First-principles data

With MS2, we obtain for MnB4 (space group No. 58) (no spin) (remark: doubtful: it includes the strain energy of another functional's geometry) an energy relative to the FM-initialized state of 121.4 meV per Mn atom. Calculations on gamma-InSe with PET-OMat-S+D3(BJ) (machine-learned potential) yield a lowest Γ-point phonon frequency excluding acoustic modes (imaginary reported as negative) of 39.26 1/cm. With PW91, we obtain for LaPdBiSb (space group No. 129) a calculated energy gap of 0.00 eV. Calculations on In5P2AsN2 (space group No. 8) with r2SCAN yield a theoretical density of 5.685 g/cm3, a mean nearest-neighbour distance of 2.304 Å, a lattice parameter along the a axis of 20.56 Å, a b of 3.932 Å, a c-axis lattice parameter of 5.544 Å and a lattice angle β of the conventional cell of 105.6 degrees. With SevenNet-l3i5 (machine-learned potential), we obtain for HfZrW4 (space group F-43m) an E_f of -0.18 eV atom⁻¹. With PET-OMat-S (machine-learned potential), we obtain for Mn3ZnN (space group No. 221) (-3% biaxial strain in the (001) plane, other dimensions held) an elastic strain energy of 25.14 meV per atom and a mean in-plane stress (negative in compression) of -13.91 GPa. With PBEsol, we obtain for HCrSe2 (space group No. 63) a total magnetic moment per atom of 0.75 μ_B/atom. With PBEsol, we obtain for LiRuN (space group No. 186) a lowest Γ-point phonon frequency excluding acoustic modes (imaginary reported as negative) of 51.33 1/cm. With MACE-MPA-0 (machine-learned potential), we obtain for Hg2Cd (space group No. 139) (remark: doubtful: it relaxed to a cell whose proportions differ from the given one's by over 8%; without LO-TO splitting) a highest-frequency Γ mode without LO–TO splitting of 72 1/cm. With PBE, we obtain for NdAuPb (space group No. 186) an average DOS within approximately ±0.2 eV of the Fermi level of 1.999 states/eV per atom, a spin polarization near the Fermi level of 74.57 % and a maximum local spin moment of 3.502 μB. When unstrained Fe0.25Co0.25Ni0.25Pt0.25 (alloy, Fm-3m) is measured, the saturation moment per atom is 1.464 μB (magnetization isotherm at 50 K). Calculations on FeCoPtNi (space group No. 47) (+2% biaxial strain in the (001) plane) with PBEsol yield a total magnetic moment per atom of 1.40 μ_B/atom. Calculations on Cd4HgS2Te3 (space group Cm) (+2% biaxial strain in the (100) plane, other dimensions held) with Stillinger-Weber (force field) yield an elastic strain energy of 8.441 meV per atom and a mean in-plane stress (negative in compression) of 2.171 GPa. Calculations on ordered Ga0.6Al0.4N (space group No. 160) (+1.5% biaxial strain in the (0001) plane) with r2SCAN yield a lattice parameter along the a axis of 3.195 Å, a c-axis lattice parameter of 38.34 Å, a theoretical density of 4.898 g/cm3, a mean nearest-neighbour distance of 1.926 Å, a shortest Ga–neighbor distance in the first coordination shell of 1.952 Å and a maximum distance from Ga to its first-shell neighbors of 1.966 Å. Calculations on AgMg (space group No. 166) with PBEsol (remark: without LO-TO splitting) yield a highest-frequency Γ mode without LO–TO splitting of 232 1/cm. In experiments on ZnGeP2 (I-42d), the volume is 20.05 Å³/atom (diffraction). With PET-MAD-S 1.6 (machine-learned potential), we obtain for chalcopyrite ZnGeP2 (space group No. 122) a volume per atom of 20.0 Å^3/atom. Calculations on HfTi2NbSi8 (space group No. 38) with PBEsol yield a calculated energy gap of 0.00 eV. Calculations on α-rhombohedral B (+1.5% uniaxial strain along [1-100], other dimensions held) with r2SCAN (remark: without LO-TO splitting) yield a highest-frequency Γ mode without LO–TO splitting of 1182 1/cm. Calculations on AgCuAl2 (space group No. 25) with MACE-MPA-0 (machine-learned potential) yield a bulk modulus of 98 GPa. Calculations on WMoS2Se2 (space group Pm) (+3% biaxial strain in the (001) plane) with GFN1-xTB (tight binding) yield a volume per atom of 19.0 Å^3/atom. With WC, we obtain for α-Sr2VO4 a total magnetic moment per atom of 0.12 μ_B/atom. With PBEsol, we obtain for ScInGa2O6 (space group No. 146) a volume per atom of 10.9 Å^3/atom. Calculations on perovskite CaRuO3 (+1.6% uniaxial strain along [100]) with CHGNet 0.3.0 (machine-learned potential) yield an elastic strain energy of 0.996 meV per atom and a σ_uniaxial (tensile > 0) of 1.758 GPa. With PBE+U, we obtain for KMgVF6 (space group Imma) a volume per atom of 15.8 Å^3/atom. With r2SCAN, we obtain for MgIn2HfO6 (space group No. 164) (+0.75% uniaxial strain along [11-20]) an elastic strain energy of 0.276 meV per atom and a σ_uniaxial (tensile > 0) of 0.942 GPa. Calculations on ordered Sn0.1Ge0.8Si0.1 (space group No. 8) with PBEsol yield a volume per atom of 23.6 Å^3/atom. With PBE, we obtain for Cr2PSi (space group P-6m2) a theoretical density of 5.478 g/cm3, a mean nearest-neighbour distance of 2.324 Å, a lattice parameter along the a axis of 2.988 Å, a c-axis lattice parameter of 6.392 Å and an average of the 6 shortest interatomic distances from the Si site of 2.409 Å. Calculations on TiBiFe2O6 (space group No. 146) with LAK (remark: doubtful: it includes the strain energy of another functional's geometry) yield an E_f of -2.04 eV atom⁻¹. With PBE+U, we obtain for Sr2TiRuO6 (space group No. 87) (-0.5% biaxial strain in the (100) plane) an average DOS within approximately ±0.2 eV of the Fermi level of 0.582 states/eV per atom. Calculations on ordered Ge0.5Si0.5O2 (space group No. 216) with PBE (remark: doubtful) yield a hole effective mass (harmonic mean over directions) of 1.736 mₑ. With PBEsol, we obtain for Sr2CdWO6 (space group Fm-3m) (on the lattice of Sr2MgWO6) an electron effective mass of 2.32 mₑ. Calculations on W2IrPt (space group No. 25) (-2.25% biaxial strain in the (100) plane) with LDA yield an average DOS within approximately ±0.2 eV of the Fermi level of 0.522 states/eV per atom and an avg. Fermi velocity v_F of 4.946 10⁵ m/s. With PBEsol, we obtain for V2Nb3Ta2C7 (space group R3m) (-2% uniaxial strain along [0001]) a volume per atom of 10.3 Å^3/atom.